1. Cd2Zn3S3Se2 (R3m, #160), under uniaxial strain of +2.4% in the [0001] direction: PBE0 calculated smallest valence-to-conduction band gap at the same k-point 2.819 eV
2. SbGaSeTe2 (R3m): r²SCAN+rVV10 D(E) averaged from about 0.2 eV below to about 0.2 eV above E_F 0.104 states/eV per atom
3. Ti4CoAl3 (Cm, #8), -1% equibiaxial strain in (001): r2SCAN a-axis length 10.43 Å, b 2.992 Å, c-axis length 9.081 Å, calculated density 4.519 g/cm3, mean nearest-neighbor separation 2.602 Å, d_min(Al–first shell) 2.521 Å
4. Mg4Sc2N (I4/mmm, #139): PBEsol frequency of the lowest Γ-point optical mode (negative values denote imaginary frequencies) 104.8 cm-1
5. LuGaH4F2 (I4/mmm, #139): HSE06+BSE (remark: doubtful) E_b^exc of the direct-exciton ground state 1.144 eV, lowest dipole-allowed exciton energy 3.376 eV, BSE refractive index at 589 nm 2.013
6. distrontium iridium tetroxide (Sr2IrO4) (P2/m, #10): r2SCAN bulk modulus B 88 GPa; vs experiment: Sr2IrO4 (I41/acd): bulk modulus = 162 GPa (20 K, synchrotron powder XRD in a diamond anvil cell with helium)
7. dicobalt boride (Co2B) (I4/mcm, #140): PBEsol+DMFT maximum dynamically screened moment of a d shell in the paramagnetic state 0.459 μB, largest equal-time local magnetic moment of any d shell 1.494 μB, m*/m_band 1.783
8. AgLi2InF6 (R3): SevenNet-0 (machine-learned potential) stiffness matrix element C44 4.34 GPa, Poisson's ratio from the Hill-averaged bulk and shear moduli 0.350, polycrystalline P-wave velocity 2.805 km/s, v_t (polycrystal) 1.348 km/s, θ_D from the mean sound velocity 190.9 K
9. La2NiGa10 (I4/mmm, #139): PBEsol calculated band gap E_g 0.00 eV
10. Cu7In (Fm-3m): LAK D(E) averaged from about 0.2 eV below to about 0.2 eV above E_F 0.223 states/eV per atom
11. Ca2ZrO2Se2 (I4/mmm, #139): r2SCAN bulk modulus B 83 GPa
12. Pb3SiC (Ima2, #46): TPSS D(E) averaged from about 0.2 eV below to about 0.2 eV above E_F 0.304 states/eV per atom
13. Nb4CrB6 (Cmmm, #65): PET-OMat-S (machine-learned potential) isotropic shear modulus μ (Hill approximation) 182.4 GPa, Young's modulus E in the Hill approximation 445.3 GPa, Poisson's ratio from the Hill-averaged bulk and shear moduli 0.220, polycrystalline P-wave velocity 8.530 km/s, v_t (polycrystal) 5.109 km/s, θ_D from the mean sound velocity 767.3 K
14. CaSbO3 (R-3, #148): mBEEF median photon energy hν for optical transitions 6.218 eV
15. AgAlTiTe4 (I-4, #82): HSE06 (remark: doubtful: it includes the strain energy of another functional's geometry) formation energy per atom -0.48 eV per atom
16. Hf3VNi4 (P4/mmm, #123): PBEsol formation energy per atom -0.31 eV per atom
17. yttrium orthotantalate (YTaO4) (Cmc2_1, #36), under uniaxial strain of -1.5% in the [001] direction: HSE06 calculated smallest valence-to-conduction band gap at the same k-point 5.311 eV; vs experiment: unstrained YTaO4 (C2/c): band gap = 5.0 eV (transmittance)
18. NaBaCoH6 (F-43m, #216), +3.38% shear, axes [110] and [001]: LC-ωPBE calculated band gap E_g 9.66 eV
19. Mg3Au2Hg2Sb4 (P-3m1, #164): PET-OMAD-S (machine-learned potential) cell volume per atom 24.5 Å^3/atom
20. Ti3VMoN5 (R3m, #160): MACE-MPA-0 (machine-learned potential) frequency of the lowest Γ-point optical mode (negative values denote imaginary frequencies) 95.04 cm-1
21. FePt2Ni (P2/m, #10): AM05 (remark: doubtful: it includes the strain energy of another functional's geometry) formation energy per atom -0.10 eV per atom
22. Tl2SeCl4Br2 (I4/mmm, #139), +3% equibiaxial strain in (001): LDA (remark: doubtful) hole effective mass (harmonic mean over directions) 1.356 m_0
23. Cs2Li4ReO6 (P-3m1, #164): HSE06 formation energy per atom -1.65 eV per atom
24. Cd3Be2Se3Te2 (R3m, #160), under 4 GPa: r2SCAN D(E) averaged from about 0.2 eV below to about 0.2 eV above E_F 0.169 states/eV per atom
25. zinc tantalate (ZnTa2O6) (C2, #5): PET-MAD-S 1.6 (machine-learned potential) cell volume per atom 12.4 Å^3/atom; vs experiment: ZnTa2O6 (Pbcn): volume = 11.32 Å³/atom (diffraction)
26. TlGaSSe (P6_3mc, #186): rev-vdW-DF2 cell volume per atom 26.2 Å^3/atom
27. CaBi2ZrO6 (R3, #146): MACE-MPA-0+D3(BJ) (machine-learned potential) cell volume per atom 15.2 Å^3/atom
28. Ti5Fe4Rh (P4/mmm, #123): AM05 formation energy per atom -0.52 eV per atom
29. Rb3NaAu2Sb2 (Pm, #6): SevenNet-0 (machine-learned potential) (remark: doubtful: it relaxed to a cell whose proportions differ from the given one's by over 8%) cell volume per atom 36.1 Å^3/atom
30. HgCdSTe (R3m, #160): PBEsol cell volume per atom 29.6 Å^3/atom
31. TiGa2F8 (C2/m, #12): PET-MAD-S 1.6 (machine-learned potential) (remark: without LO-TO splitting) highest-frequency Γ mode without LO–TO splitting 615 cm-1
32. Mo4Te7Se (Cm, #8), -1.2% equibiaxial strain in (100): rev-vdW-DF2 (remark: doubtful) hole effective mass (harmonic mean over directions) 0.807 m_0